At the r2SCAN+rVV10 level, orthorhombic Ce1 Na1 S4 Zr1 (space group No. 74) shows a volume of 26.0 Å³/atom. At the DFT (r2SCAN) level, orthorhombic Nb1 Ru1 Si1 (space group No. 62) shows a volume of 14.7 Å³/atom. According to DFT (r2SCAN), tetragonal Ag1 Ir1 Zr4 (space group No. 123) has a volume of 20.4 Å³/atom. According to r2SCAN+U, orthorhombic B1 F1 Mn2 O3 (space group No. 62) has a volume of 11.0 Å³/atom. At the DFT (r2SCAN) level, tetragonal Ba5 Ga4 Mg4 (space group No. 87) shows a volume of 31.9 Å³/atom. According to DFT (r2SCAN), tetragonal In1 Pd15 Sn4 (space group No. 123) has a volume of 16.0 Å³/atom. At the DFT (r2SCAN) level, trigonal Ge2 Pd1 Pt2 Sr1 (space group No. 164) shows a volume of 19.3 Å³/atom. According to DFT (r2SCAN), β-NbPt3 has a volume of 15.7 Å³/atom. Measurements on it find a volume of 15.35 Å³/atom (diffraction). At the DFT (r2SCAN) level, CuGa (space group C2/m) shows a volume of 14.0 Å³/atom. At the r2SCAN+U level, MgMn4O8 (space group R-3m) shows a volume of 11.4 Å³/atom. According to DFT (r2SCAN), Ca3Rh4Ge13 (space group Pm-3n) has a volume of 18.4 Å³/atom. At the DFT (r2SCAN) level, Li5MnN4 (space group Pmmn) shows a volume of 9.8 Å³/atom. According to DFT (r2SCAN), tetragonal Ag2 Ba2 Co1 O2 Se2 (space group No. 139) has a volume of 20.1 Å³/atom. As measured, it has a volume of 19.85 Å³/atom (298 K, diffraction). According to DFT (r2SCAN), hexagonal As12 Ni16 Tb5 Zr3 (space group No. 189) has a volume of 15.2 Å³/atom. At the DFT (r2SCAN) level, orthorhombic Mn3 Ni1 Rh4 (space group No. 47) shows a volume of 13.3 Å³/atom. At the DFT (r2SCAN) level, La3Rh2Ir7 (space group R-3m) shows a volume of 18.4 Å³/atom. According to DFT (r2SCAN), tetragonal Pt2 Sc1 (space group No. 141) has a volume of 16.3 Å³/atom. At the DFT (r2SCAN) level, Sc8PdGa2 (space group C2/m) shows a volume of 21.6 Å³/atom. According to r2SCAN+rVV10, trigonal S1 Tl2 (space group No. 157) has a volume of 28.9 Å³/atom. Measurements on S1 Tl2 (R3) find a volume of 28.71 Å³/atom (diffraction). At the DFT (r2SCAN) level, orthorhombic As1 O6 Rh2 (space group No. 58) shows a volume of 10.4 Å³/atom. According to r2SCAN+U, orthorhombic Br5 Ce1 Cs2 (space group No. 62) has a volume of 39.0 Å³/atom. At the DFT (r2SCAN) level, orthorhombic B2 Hf1 V1 (space group No. 38) shows a volume of 11.0 Å³/atom. At the r2SCAN+rVV10 level, FeNb3Te6 (space group P6322) shows a volume of 24.6 Å³/atom. At the DFT (r2SCAN) level, Ni2AuAl (space group Pmmn) shows a volume of 12.8 Å³/atom. At the r2SCAN+rVV10 level, orthorhombic Cd2 K1 Sb3 Sr2 (space group No. 62) shows a volume of 31.4 Å³/atom. At the DFT (r2SCAN) level, tetragonal Ag1 Ca1 F1 S1 (space group No. 129) shows a volume of 17.1 Å³/atom. According to DFT (r2SCAN), orthorhombic Hf3 N4 (space group No. 62) has a volume of 12.1 Å³/atom. When Hf3 N4 (I-43d) is measured, the volume is 10.75 Å³/atom (diffraction). According to DFT (r2SCAN), rhombohedral Cu1 Ga1 Ru2 Sc4 (space group No. 166) has a volume of 17.0 Å³/atom. According to DFT (r2SCAN), trigonal Au1 Bi2 Pd1 (space group No. 164) has a volume of 24.2 Å³/atom. At the DFT (r2SCAN) level, orthorhombic Cu1 Ga1 Zr1 (space group No. 44) shows a volume of 16.4 Å³/atom. At the DFT (r2SCAN) level, orthorhombic Ba1 Cl1 Cu1 O4 P1 (space group No. 19) shows a volume of 15.6 Å³/atom. At the r2SCAN+rVV10 level, monoclinic Ba2 K4 P4 Sn1 (space group No. 9) shows a volume of 32.3 Å³/atom.